When Nb3Te2 in I4/mmm (-1.5% uniaxial strain along [110]) is calculated with PBEsol+DMFT, the largest long-lived d-shell local moment in the paramagnetic state is 0.074 μB, the largest instantaneous d-shell magnetic moment is 1.744 μB and the mass enhancement m*/m is 1.096.
We ran EAM (force field) on Co2Pd3Ni3 in Pm and found that its lowest ω$_{opt}$(Γ) (< 0 if imaginary) is 97.67 cm^-1.
We ran HSE06 on orthorhombic As2 Fe1 Nb4 Zr2 in Amm2 (remark: doubtful: it includes the strain energy of another functional's geometry) and found that its formation energy per atom is -0.4 eV/atom.
We ran LDA on cubic As1 U1 in Fm$\bar{3}$m and found that its magnetic moment is 0.9 μ_B/atom.
We ran HSE06 on tetragonal In1 Mg1 Sb1 Sn1 in P4mm (remark: doubtful) and found that its DOS within ~0.2 eV of E$_F$ is 0.410 states/eV per atom and its ⟨v$_F$⟩ is 9.513 10⁵ m/s.
When orthorhombic In1 O2 Tl1 in Ima2 is calculated with HSE06+BSE, the E$_b$^exc of the direct-exciton ground state is 0.418 eV.
We ran PET-OMAD-S (machine-learned potential) on Cu2Ga3Sn in Cmmm and found that its volume is 17 A^3/atom.
We ran rVV10 on C16H4Cl4N4 in P-1 (at 1.5 GPa) and found that its volume is 11 A^3/atom. When C16H4Cl4N4 (P-1) at ambient pressure is measured, the volume is 12.89 Å³/atom (296 K, diffraction).
When rhombohedral In1 O1 Sc2 in R$\bar{3}$m is calculated with HSE06, the Debye characteristic temperature from elastic data is 476.5 K.
When In2Al5P3As4 in R3m is calculated with EV93, the theoretical E$_g$ is 1.3 eV.
We ran SCAN+rVV10 on orthorhombic S8 Ta1 W3 in Imm2 (at 3 GPa) and found that its DOS within ~0.4 eV of E$_F$ is 0.227 states/eV per atom.
When cubic SrTiO3 in Pm-3m is calculated with LDA (remark: doubtful), the orientationally averaged effective hole mass (harmonic average) is 1.100 mₑ.
When MgHg3S2Se2 in R3m is calculated with SevenNet-l3i5 (machine-learned potential), the G$_{Hill}$ is 14.19 GPa, the E$_{VRH}$ is 38.52 GPa, the elastic stiffness constant C$_{11}$ is 67.17 GPa, the elastic stiffness constant C$_{12}$ is 35.40 GPa, the elastic stiffness constant C$_{13}$ is 31.33 GPa and the elastic stiffness constant C$_{33}$ is 74.20 GPa.
We ran HSE06 on trigonal Ni12 Si7 Ta2 in P$\bar{3}$ and found that its theoretical E$_g$ is 0.0 eV.
When L12 Ni3Sn in Pm-3m (+1% biaxial strain in the (001) plane) is calculated with PBEsol (remark: doubtful: the average over energy may be far from the value at the Fermi level itself, and can even change the other way), the DOS within ~0.2 eV of E$_F$ is 0.700 states/eV per atom.
We ran r²SCAN on orthorhombic Ag1 Ir2 Mo4 Pt1 in Pmm2 (under biaxial strain of +1.5% in the (001) plane) and found that its distance from molybdenum to the furthest atom in its first coordination sphere is 2.863 Å and its out-of-plane strain normal to (001) is -1.023 %.
When rhombohedral Cd5 Se7 Zn2 in R3m (under biaxial strain of +0.5% in the (0001) plane) is calculated with r²SCAN, the electron effective mass is 0.10 mₑ.
We ran PBEsol on tetragonal Cd1 Ge1 S4 Tl2 in I$\bar{4}$2m and found that its orientationally averaged effective hole mass (harmonic average) is 0.626 mₑ, its G$_{Hill}$ is 12.62 GPa, its E$_{VRH}$ is 33.65 GPa, its elastic stiffness constant C$_{11}$ is 51.65 GPa and its elastic stiffness constant C$_{12}$ is 19.78 GPa.
When hexagonal Be1 P1 Rb1 in P6$_3$/mmc is calculated with MACE-MPA-0 (machine-learned potential) (remark: without LO-TO splitting), the highest phonon wavenumber at q = 0 (without LO–TO splitting) is 594 cm^-1.
When rhombohedral Hg3 Mg1 S4 in R3m (under biaxial strain of +3% in the (11$\bar{2}$0) plane) is calculated with r²SCAN, the E$_{strained}$ − E$_{unstrained}$ is 11.93 meV per atom and the average in-plane stress (σ$_{xx}$ + σ$_{yy}$)/2 (tensile > 0) is 2.569 GPa.
We ran PET-OMat-S (machine-learned potential) on K2NiF4-type Ca$_2$GeO$_4$ (under biaxial strain of -0.75% in the (001) plane) and found that its E$_{strained}$ − E$_{unstrained}$ is 0.981 meV per atom and its average in-plane stress (σ$_{xx}$ + σ$_{yy}$)/2 (tensile > 0) is -1.754 GPa.
When Ca2PbI6 in P-31m is calculated with PET-OMat-S+D3(BJ) (machine-learned potential), the compression modulus is 14 GPa.
When beta-Li3N in P63/mmc is calculated with BLYP, the electron effective mass is 0.39 mₑ.
We ran rVV10 on trigonal Pt1 S3 Se1 Ta1 in P3m1 and found that its elastic stiffness constant C$_{33}$ is 41.89 GPa, its elastic stiffness constant C$_{44}$ is 15.70 GPa and its Poisson's ratio ν$_H$ in the Hill approximation is 0.252.